DFT results

Compound, Symmetry, Case, measured, Functional, Remark, Result
Hf₃O₈Sn, "P4̄m2, #115", at 6 GPa, -, DFT (PBEsol), -, volume per atom 11 Å³ per atom
ordered In₀.₅Sc₀.₅N, "P4/mmm, #123", -, -, DFT (PBE), -, elastic constant C33 275.5 GPa; elastic constant C44 125.6 GPa
CaHf₂O₆Pb, "P4/mmm, #123", -, -, DFT (r2SCAN), -, calculated electronic band gap 3.8 eV
Pb3HfZrO7, I4mm, -, -, DFT (PBE), -, volume per atom 16 Å³ per atom
Al₃NSb₂, "P3m1, #156", -, -, DFT (r2SCAN), -, density of states N(E) averaged over approximately EF ± 0.4 eV 0.096 states/eV per atom
AlC₂Ta₃ MAX phase, -, +1.2% biaxial strain in the (0001) plane, "unstrained AlC2Ta3 (P63/mmc): volume = 13.18 Å³/atom (293 K, diffraction)", DFT (PBEsol), -, volume per atom 13 Å³ per atom
ordered W₀.₅Mo₀.₅Se₂, "P6̄m2, #187", -, "W0.5Mo0.5Se2 (monolayer, P63/mmc): optical gap = 1.65 eV (monolayer, 12 K, photoluminescence)", HSE06@PBE, -, calculated electronic band gap 1.3 eV
NbS₄W, "Cm, #8", -2.4% biaxial strain in the (100) plane, -, r2SCAN+rVV10, -, calculated electronic band gap 0.0 eV
ordered SnS₀.₅Se₀.₅, "Amm2, #38", -, -, rVV10, doubtful, electron band mass 0.21 mₑ
lanthanum platinum bismuthide, "F4̄3m, #216", on the lattice of LuPtBi, -, DFT (PBE), -, G_VRH 45.47 GPa; VRH Young's modulus 122.8 GPa; elastic constant C11 218.8 GPa; elastic constant C12 96.44 GPa; elastic constant C44 37.23 GPa; polycrystalline Poisson's ratio ν (Hill average) 0.351
rhombohedral yttrium oxide fluoride, -, -2.4% biaxial strain in the (0001) plane, -, DFT (PBE), -, hole conductivity effective mass (directional harmonic mean) 3.106 mₑ
spinel cadmium thiochromite, "Fd3̄m, #227", no spin, -, DFT (PBE), doubtful: it includes the strain energy of another functional's geometry, total energy with respect to the ferromagnetically initialized calculation 1497 meV per Cr atom